DFT results

Ca2Ge (Fm-3m) was studied in r²SCAN+rVV10, where its average volume per atom equals 30.3 A^3/atom. In experiments on Ca2Ge (P63mc), the volume is 31.39 Å³/atom (diffraction).
Within DFT-r2SCAN, CaAlO(BO3) (Ccc2) is found to have an average volume per atom of 12.9 A^3/atom. When it is measured, the volume is 12.89 Å³/atom (diffraction).
alpha-cristobalite GeO2 was studied in DFT-r2SCAN, where its average volume per atom equals 14.7 A^3/atom. In the lab, GeO2 (P42/mnm) shows a volume of 9.22 Å³/atom (diffraction).
orthorhombic Fe2SnS4 (Pnma, #62) was studied in DFT-r2SCAN, where its average volume per atom equals 19.9 A^3/atom.